At the GGA-PBEsol level, CoAuBi3 in P2_1/m, no. 11 (biaxially strained by -1% in the (001) plane) shows a volume of 24 Å³/atom.

Measurements on unstrained SiC (R3m) find a volume of 10.35 Å³/atom (diffraction). At the GGA-PBEsol level, silicon carbide in I2_12_12_1, no. 24 (biaxially strained by -0.5% in the (001) plane) shows a volume of 11 Å³/atom.

At the DFT-LDA level, Ti3ZnAl2 in P4/mmm, no. 123 shows a density of states within about 0.2 eV of the Fermi level of 0.865 states/eV per atom.

At the GGA-PBEsol level, Ga3B2P5 in Imm2, no. 44 shows a bulk modulus of 109 GPa.